DFT results

compound; symmetry; case; theory; remark; result; lab value
BaCu2As2; I4/mmm, no. 139; (1 0 1) face, thickness t = 3.9 Å; DFT (PBEsol); -; density of states within about 0.2 eV of the Fermi level 0.367 states/eV per atom; -
cobalt (Co); -; film, in (0001) orientation,, approximately 10 Å thick; DFT (PBE); -; "density of states within about 0.2 eV of the Fermi level 0.952 states/eV per atom; spin polarisation near the Fermi level -67.91 %; largest spin moment on one atom 1.669 μB"; -
HfSeTe; P3m1, no. 156; -; vdW-DF-C09; -; "density of states within about 0.2 eV of the Fermi level 0.205 states/eV per atom; mean Fermi velocity 4.145 10⁵ m/s"; -
TiCu2; Cmcm, no. 63; (0 0 1) face, thickness t = 6.5 Å; DFT-LDA; -; density of states within about 0.2 eV of the Fermi level 0.892 states/eV per atom; -
AuCd-type MoIr; -; (1 0 0) face, thickness t = 6.7 Å; r2SCAN+rVV10; -; density of states within about 0.2 eV of the Fermi level 1.098 states/eV per atom; -
NiZnSe2; R-3m, no. 166; (11-20) face, thickness t = 3.6 Å; r2SCAN meta-GGA; -; density of states within about 0.2 eV of the Fermi level 0.952 states/eV per atom; -
NbW2Mo2; Cm, no. 8; (0 1 0) face, thickness t = 6.8 Å; DFT (PBE); -; density of states within about 0.2 eV of the Fermi level 1.038 states/eV per atom; -
Ni; Fm-3m; -; DFT (PBEsol); -; "density of states within about 0.2 eV of the Fermi level 1.629 states/eV per atom; mean Fermi velocity 2.920 10⁵ m/s; spin polarisation near the Fermi level -79.16 %; largest spin moment on one atom 0.675 μB"; ordered moment = 0.62 μB (for Ni, neutron scattering)
VSnS4; P2/m; sheet, 1 layer; PBE+D3(BJ); -; "density of states within about 0.2 eV of the Fermi level 0.434 states/eV per atom; spin polarisation near the Fermi level 67.94 %; largest spin moment on one atom 0.798 μB"; -
Co3Pd2; -; film, in (001) orientation,, ~8 Å slab cut parallel to the {210} planes of the cubic parent structure; LDA (VWN); -; "density of states within about 0.2 eV of the Fermi level 1.216 states/eV per atom; spin polarisation near the Fermi level -74.00 %; largest spin moment on one atom 1.917 μB"; -
K; Im-3m; (110) surface, 7.4 Å film; DFT (PBE); -; density of states within about 0.2 eV of the Fermi level 0.816 states/eV per atom; -
SnCu; -; film, in (10-10) orientation,, around 11 angstroms thick, outermost tin swapped out for bismuth; DFT-LDA; doubtful; density of states within about 0.2 eV of the Fermi level 0.401 states/eV per atom; -